DFT results

## H-phase Ti2CS, under an applied pressure of 4 GPa
WC results
theoretical E_gap: 0.00 eV
experiment: Ti2CS (MAX phase, P63/mmc) at ambient pressure: band gap 0 eV (a metal, no gap)

## InGaP2 (#156)
GW (G0W0 from LDA) results
theoretical E_gap: 1.28 eV
experiment: InGaP2 (alloy, F-43m): band gap 1.9 eV (295 K)

## Ga4Se3S (#156)
PBE0@PBE results
theoretical E_gap: 2.37 eV

## GeSb2Te4, sheet, +2% uniaxial strain along a shortest lattice vector
HSE results
remark: doubtful: the step to a band edge, which was taken from another method's bands, may not hold here
theoretical E_gap: 0.40 eV

## niobia (#10)
PBE0+D3(BJ) results
theoretical E_gap: 3.79 eV
experiment: band gap 3.1 eV (monoclinic, powder, diffuse reflectance spectroscopy)

## Pb2ZrSnO6 (Fmm2)
HSE06@PBE results
theoretical E_gap: 3.43 eV

## tungsten(IV) telluride, free-standing 2D crystal, strained +1.5% along both in-plane axes
GGA-PBE results
theoretical E_gap: 0.92 eV

## cupric chromite (#227)
rSCAN results
theoretical E_gap: 0.00 eV